Calculated properties

At the r2SCAN+D3(BJ) level, bismuthinite (Bi2S3) (Pnma) (+2.4% shear strain between [010] and [100]) shows a strain energy per atom of 0.310 meV atom⁻¹ and a τ_shear of 0.165 GPa.
According to GFN1-xTB (tight binding), copper (Cu) (Fm-3m) (under biaxial strain of +1.5% in the (110) plane) has a volume per atom of 14.2 A^3/atom. Experiment gives unstrained Cu (Fm-3m) a volume of 11.81 Å³/atom (diffraction).
At the PBEsol level, La2TaVO8 (I-4m2) shows a bulk modulus B0 of 117 GPa.
At the HSE06 level, γ-SrRh2As2 ([001] axis strained by +3.6%, remaining dimensions unchanged) shows a lowest Γ-point phonon frequency excluding acoustic modes (imaginary reported as negative) of 85.43 cm^-1.
According to r2SCAN, ordered BaSe0.75Te0.25 (I4/mmm) has a formation energy from the elements of -2.30 eV per atom.
According to WC, LaAlTa2O8 (Cmmm) has a volume per atom of 12.4 A^3/atom.
At the HSE06 level, HfIr2Si2 (I4/mmm) (in the HfNi2Si2 lattice) shows a lowest Γ-point phonon frequency excluding acoustic modes (imaginary reported as negative) of 122.1 cm^-1.
At the BEEF-vdW level, MgCd2Hg2Se5 (R3m) shows a formation energy from the elements of -0.53 eV per atom.
At the r2SCAN level, K2LaBiTe4 (P2/m) shows an average of the 6 shortest interatomic distances from the K site of 3.554 Å.
At the MGGAC level, SnC2N2Te2 (P-1) shows a calculated direct band gap of 2.301 eV.
According to HSE06, Au3Cu5 (Cmmm) (under biaxial strain of +2.4% in the (001) plane) has a lowest Γ-point phonon frequency excluding acoustic modes (imaginary reported as negative) of 69.57 cm^-1.
At the PBEsol+DMFT level, YCo2Ge2 (I4/mmm) (under biaxial strain of +1.5% in the (001) plane) shows a calculated energy gap of 0.00 eV.